1. orthorhombic CdCu2GeTe4 (Ama2, #40): MACE-MPA-0 (machine-learned potential) bulk modulus K 38 GPa
2. C14H8S6 (P21/c): HSE06+D3(BJ) (remark: doubtful: the cell isn't fully relaxed) atomic volume 12.7 Å³ per atom [measured: volume 13.42 Å³/atom (298 K, diffraction)]
3. monoclinic Ir2W (C2/m, #12): AM05 density of states within about 0.2 eV of the Fermi energy 0.834 states/eV per atom
4. tetragonal ordered Sn0.2Si0.8 (I-4m2, #119), (001) plane strained biaxially by +1%: GGA-PBEsol (remark: doubtful: the gap is so narrow that the bands may be crossed or inverted) computed VBM–CBM gap 0.07 eV
5. YSi2 (Cmcm): MACE-MPA-0 (machine-learned potential) atomic volume 19.8 Å³ per atom [measured: YSi2 (P6/mmm): volume 17.71 Å³/atom (diffraction)]
6. rhombohedral Zn4Cd3S3Se4 (R3m, #160): GGA-PBEsol formation energy per atom -0.46 eV per atom
7. Cu2Ga4S6IBr (P1), at 6 GPa: HSE lattice constant a 6.349 Å, b-axis length 7.249 Å, cell parameter along the c axis 7.443 Å, crystallographic density Dx 4.728 g cm⁻³, avg. NN distance rNN 2.264 Å, shortest center-to-vertex distance in the Ga coordination polyhedron 2.230 Å
8. monoclinic Na2CN2 (C2/m, #12), (001) plane strained biaxially by +1%: r²SCAN hole conductivity effective mass (directional harmonic mean) 2.694 mₑ, total energy per atom referenced to zero strain 0.788 meV/atom, mean biaxial stress (tension positive) 0.945 GPa
9. trigonal InNi2PdSb (P3m1, #156): r²SCAN formation energy per atom -0.25 eV per atom
10. GaBr2 (Cm): r²SCAN+rVV10 (remark: doubtful: two programs disagree under rev-vdW-DF2) effective mass of electrons 0.73 mₑ
11. cubic Co2MnSi (Fm-3m, #225), in the MnRh2Si lattice: SevenNet-0 (machine-learned potential) longitudinal wave speed cL in a polycrystal 5.161 km s⁻¹, vt (polycrystal) 2.475 km s⁻¹, elastic Debye temperature θD 348.0 K [measured: unstrained Co2MnSi (Fm-3m): Debye temperature 520 K (calorimetric, low-temperature specific heat)]
12. monoclinic TiCs2F2Br4 (C2/m, #12): HSEsol computed VBM–CBM gap 2.70 eV
13. LuPdAl (Pnma), +3% uniaxial strain along [001]: HSE computed VBM–CBM gap 0.00 eV
14. monoclinic ordered Ta0.25Nb0.75P (P21/m, #11), 3 GPa: WC computed VBM–CBM gap 0.00 eV
15. tetragonal GaPt6W (P4/mmm, #123): PET-OMat-S (machine-learned potential) atomic volume 15.5 Å³ per atom
16. rhombohedral ZrMnY2S6 (R3, #146), +1.6% biaxial strain in (10-10), no Poisson relaxation: r²SCAN net spin moment 0.50 μB per atom